formula  symmetry  case  measured  functional  result
rock-salt InN  No. 225  -  InN (wurtzite, P63mc): density = 6.88 g/cm³ (300 K)  r²SCAN  unit-cell edge length a 4.662 Å; crystal density 8.443 g cm⁻³; avg. NN distance r_NN 2.331 Å; shortest N–X distance (X in the first shell) 2.331 Å; longest N–neighbour distance in the first coordination sphere 2.331 Å
V8Cr2O15F5  No. 38  -  -  PBE+U  unit-cell edge length a 15.03 Å; b-axis length 6.409 Å; c lattice constant 6.904 Å
Dy2Fe12P7  No. 174  -  -  GGA-PBE  unit-cell edge length a 8.949 Å; c lattice constant 3.642 Å
η-Cu2In  P63/mmc  -  a = 4.29 Å (NiAs type, room-temperature phase)  GGA-PBE  unit-cell edge length a 4.478 Å; c lattice constant 5.374 Å; crystal density 8.610 g cm⁻³; avg. NN distance r_NN 2.619 Å
4H-BaRuO3  -  (0001) in-plane biaxial strain of +1%  unstrained BaRuO3 (4H, P63/mmc): a = 5.73, c = 9.5 Å (ceramic)  GGA-PBEsol  unit-cell edge length a 5.732 Å; c lattice constant 9.381 Å; crystal density 7.127 g cm⁻³; avg. NN distance r_NN 2.162 Å; shortest O–X distance (X in the first shell) 1.983 Å; longest O–neighbour distance in the first coordination sphere 1.990 Å
ZrO2  No. 137  [001] axis strained uniaxially by -1%  unstrained ZrO2 (P42/nmc): a = 3.592, c = 5.179 Å (diffraction); unstrained ZrO2 (tetragonal, P42/nmc): density = 6.1 g/cm³ (high-temperature form)  GGA-PBEsol  unit-cell edge length a 3.589 Å; c lattice constant 5.126 Å; crystal density 6.197 g cm⁻³; avg. NN distance r_NN 2.078 Å; shortest Zr–X distance (X in the first shell) 2.078 Å; longest Zr–neighbour distance in the first coordination sphere 2.078 Å
MoWAl2N4  No. 156  [0001] axis strained uniaxially by +1.5%  -  GGA-PBEsol  unit-cell edge length a 2.964 Å; c lattice constant 23.34 Å; crystal density 7.288 g cm⁻³; avg. NN distance r_NN 1.907 Å; shortest Al–X distance (X in the first shell) 1.843 Å; longest Al–neighbour distance in the first coordination sphere 1.905 Å
PdNi3Ge4  No. 6  [001] axis strained uniaxially by -2.25%  -  GGA-PBEsol  unit-cell edge length a 5.445 Å; b-axis length 3.510 Å; c lattice constant 5.744 Å; crystal density 8.668 g cm⁻³; avg. NN distance r_NN 2.360 Å; shortest Pd–X distance (X in the first shell) 2.418 Å
W4Mo3  No. 42  [010] axis strained uniaxially by -2%  -  GGA-PBEsol  unit-cell edge length a 3.160 Å; b-axis length 4.359 Å; c lattice constant 31.41 Å; crystal density 15.71 g cm⁻³; avg. NN distance r_NN 2.692 Å; shortest W–X distance (X in the first shell) 2.692 Å
Er2V2O7  Fd-3m  -  a = 9.992 Å (X-ray diffraction)  PBE+U  unit-cell edge length a 10.06 Å
Ba5Ni5Sb  No. 187  -  -  GGA-PBE  unit-cell edge length a 5.834 Å; c lattice constant 10.29 Å
TaNb2WC4  R3m  -  -  GGA-PBE  unit-cell edge length a 3.152 Å; c lattice constant 30.84 Å; crystal density 11.24 g cm⁻³; avg. NN distance r_NN 2.214 Å
WPF  No. 187  pressure: 1 GPa  -  rev-vdW-DF2  unit-cell edge length a 2.823 Å; c lattice constant 12.78 Å; crystal density 8.804 g cm⁻³; avg. NN distance r_NN 2.412 Å
NaCaNiF6  No. 163  -  -  PBE+U  unit-cell edge length a 5.468 Å; c lattice constant 9.513 Å
Co2NiSi6  No. 164  [0001] axis strained uniaxially by -2.4%  -  GGA-PBE  unit-cell edge length a 3.824 Å; c lattice constant 9.144 Å; crystal density 4.948 g cm⁻³; avg. NN distance r_NN 2.290 Å; shortest Si–X distance (X in the first shell) 2.262 Å; longest Si–neighbour distance in the first coordination sphere 2.715 Å
BiSbSeTe2  No. 11  -  -  PBE+D3(BJ)  unit-cell edge length a 7.388 Å; b-axis length 4.261 Å; c lattice constant 10.14 Å; crystal density 7.130 g cm⁻³; avg. NN distance r_NN 2.902 Å; lattice angle β of the conventional cell 104.1 °